DFT results

SrO2 [C2/c]
functional: SCAN
volume: 15.0 Å3/atom
experiment: SrO2 (I4/mmm): volume = 13.76 Å³/atom (diffraction)

In3GaN2SbAs [Cm]
functional: HSE06 hybrid DFT
volume: 20.9 Å3/atom

Rb2NaInICl3 [Pm]
functional: HSE06 hybrid DFT
remark: doubtful: the cell and its end members may not have kept one structure
energy of mixing ΔE_mix (reference states: Rb2NaInI4 and Rb2NaInCl4, both in space group P2/m): 4.755 meV per atom

Ba4Hf3SnO12 [P4/mmm]
functional: DFT (PBEsol)
formation energy per atom: -3.15 eV per atom

Sc2GaC [R3m]
functional: PET-MAD-S 1.6 (machine-learned potential)
G_H: 40.72 GPa
modulus of elasticity (Hill average): 104.4 GPa
elastic constant C11: 143.1 GPa
elastic constant C12: 61.38 GPa
elastic constant C13: 38.69 GPa
elastic constant C33: 154.1 GPa

Ta2CrFe [Fm-3m]
functional: DFT (PBEsol)
lowest optical phonon frequency at Γ (imaginary shown as negative): 171.9 cm⁻¹

BeZnSi2Sb4 [I-4]
functional: HSE06 hybrid DFT
formation energy per atom: -0.01 eV per atom

KBaHgBi [F-43m]
functional: HSEsol
computed band-gap energy: 1.03 eV

WMoN2 [P3m1]
functional: HISS+SOC
computed band-gap energy: 0.00 eV

In3GaSe2S2 [R3m], (0001) biaxial strain, ε = -1%
functional: HSE06+D3(BJ)
remark: without LO-TO splitting
highest optical phonon frequency at Γ: 308 cm⁻¹

TaRhSn [F-43m]
functional: GLLB-SC
computed smallest direct gap: 1.974 eV

wurtzite AlN [P63mc], -2% uniaxial strain along [0001]
functional: r2SCAN meta-GGA
lattice constant a: 3.118 Å
unit cell dimension c: 4.876 Å
D_calc: 3.316 g/cm^3
mean NN distance: 1.883 Å
shortest N–X distance (X in the first shell): 1.883 Å
distance from N to its farthest first-shell neighbor: 1.885 Å
experiment: unstrained AlN (wurtzite, P63mc): a = 3.112 Å (300 K), density = 3.3 g/cm³ (298 K)